Computed values

PtIr2Sc4 [R-3m, #166] by MACE-MPA-0 (machine-learned potential) -> atomic volume 19.1 Å3/atom
Zn3PdRh2 [P4/mmm, #123], (100) biaxial strain, ε = -0.5% by vdW-DF2 -> atomic volume 15.3 Å3/atom
Tl2MgSiS4 [I-42m, #121] by SCAN+rVV10 -> atomic volume 23.6 Å3/atom
Ge2Sc [Fmmm, #69] by HISS -> atomic volume 18.4 Å3/atom
Rh3Ir [P4/mmm, #123] by r²SCAN -> atomic volume 13.8 Å3/atom
SiSe2 [Ibam, #72], P = 2 GPa by rVV10 -> atomic volume 25.6 Å3/atom [expt.: SiSe2 (Ibam) at ambient pressure: volume 28.25 Å³/atom (diffraction)]
LiSrAs [P-6m2, #187] by HSE06 -> atomic volume 24.1 Å3/atom [expt.: LiSrAs (Pnma): volume 23.13 Å³/atom (295 K, diffraction)]
MnMoNbTa [Imm2, #44] by GGA-PBEsol -> atomic volume 15.1 Å3/atom
CdZnSr4P2As2 [Pm, #6] by r²SCAN -> atomic volume 28.9 Å3/atom
Mg2NaCsAs2 [P4mm, #99] by optPBE-vdW -> atomic volume 29.5 Å3/atom
Au2Sr2PAs [P-6m2, #187] by rMS-RPBEl -> atomic volume 24.5 Å3/atom
Zn2HgCdSe4 [P-42m, #111] by vdW-DF-cx -> atomic volume 26.1 Å3/atom
TaTiAu8 [Cmmm] by GGA-PBEsol -> atomic volume 16.9 Å3/atom
PbCl2 [P21/m], +1.5% biaxial strain in the (100) plane by SevenNet-l3i5 (machine-learned potential) -> atomic volume 31.3 Å3/atom [expt.: unstrained PbCl2 (Pnma): volume 25.91 Å³/atom (diffraction)]
MnK2Cl5Br [I4mm, #107] by HSE06 -> atomic volume 27.5 Å3/atom
Mn3ZnC [Pm-3m], +1.2% biaxial strain in the (110) plane by r²SCAN -> atomic volume 12.7 Å3/atom